First-principles data

hexagonal TiNbGeC [P6₃mc] | r²SCAN+SOC | volume: 14 Å³ per atom
orthorhombic V₃Mo [Immm] | r2SCAN | volume: 14 Å³ per atom
trigonal CV₂ [P3̄m1], uniaxial strain ε = +3% along [0001] | GFN1-xTB (tight binding) | volume: 11 Å³ per atom [observed: unstrained CV2 (Pbcn): volume 10.99 Å³/atom (diffraction)]
TiSi3C4 [P-4m2] | PBEsol | volume: 11 Å³ per atom
tetragonal LaCu₂BiO₂Se₂ [P4mm], (100) in-plane biaxial strain of +1.5% | LDA | volume: 17 Å³ per atom
trigonal RhPtNiAl₃ [P3m1], (0001) in-plane biaxial strain of -3% | r2SCAN | volume: 13 Å³ per atom
trigonal ordered MgSe₀.₁₂₅Te₀.₈₇₅ [P3m1] | r²SCAN+rVV10 | volume: 32 Å³ per atom
orthorhombic ordered Ta₀.₅Nb₀.₅B₂ [Pmma], superlattice period 2 + 2 | r2SCAN | volume: 9 Å³ per atom
rhombohedral SrHg₂As₂ [R3̄m] | PBEsol | volume: 27 Å³ per atom
rhombohedral La₂FeCoO₆ [R3̄] | HISS | volume: 11 Å³ per atom
monoclinic ZrWMoN₂ [Cc] | PBEsol | volume: 12 Å³ per atom
BaHfBi2 [R-3m], -2% biaxial strain in the (0001) plane | r²SCAN+SOC | volume: 33 Å³ per atom
Co2Ni2GaHg3 [Fmmm] | MACE-MPA-0 (machine-learned potential) | volume: 15 Å³ per atom
epsilon-titanium(II) oxide, (0001) in-plane biaxial strain of +1.5% | HSE12 | volume: 10 Å³ per atom [observed: unstrained TiO (Fm-3m): volume 9.11 Å³/atom (diffraction)]
monoclinic ZnN₆ [C2], (001) in-plane biaxial strain of -0.8% | PBEsol | volume: 14 Å³ per atom
tetragonal NaAgCdGeO₄ [I4̄] | SevenNet-l3i5 (machine-learned potential) | volume: 15 Å³ per atom